First-principles data

[r2SCAN meta-GGA] Cs3In2Br7 (No. 139): bulk modulus = 19 GPa
[r²SCAN+rVV10] Cu2SnTe2S (No. 44): bulk modulus = 61 GPa
[r2SCAN meta-GGA] Cu3MnTe4 (No. 215): bulk modulus = 32 GPa
[r2SCAN meta-GGA] CuNb8Mo3O30(O2) (No. 1): bulk modulus = 109 GPa
[r²SCAN+rVV10] SrRhSb (No. 14): bulk modulus = 57 GPa
[r2SCAN meta-GGA] gamma-Sr2GeSe4: bulk modulus = 31 GPa
[r²SCAN+rVV10] SrV4O9 (No. 85): bulk modulus = 54 GPa
[r2SCAN meta-GGA] MgTa2O6 (P42/mnm): bulk modulus = 195 GPa; vs measured: bulk modulus 205.8 GPa (powder, high-pressure synchrotron X-ray diffraction)
[r²SCAN+rVV10] Ga2AlAsSe3 (No. 8): bulk modulus = 50 GPa
[r2SCAN meta-GGA] Mg2RhGe2 (C2/m): bulk modulus = 89 GPa
[r2SCAN meta-GGA] Li2BaTe2 (No. 62): bulk modulus = 29 GPa
[r²SCAN+rVV10] La2Rh4SnSb3 (No. 115): bulk modulus = 128 GPa
[r2SCAN meta-GGA] Bi5In2O12 (No. 12): bulk modulus = 114 GPa
[r2SCAN meta-GGA] Co3Ni (P63/mmc): bulk modulus = 228 GPa
[r²SCAN+rVV10] Mg2PtAl (No. 194): bulk modulus = 99 GPa
[r²SCAN+rVV10] FeB-type TiSi: bulk modulus = 158 GPa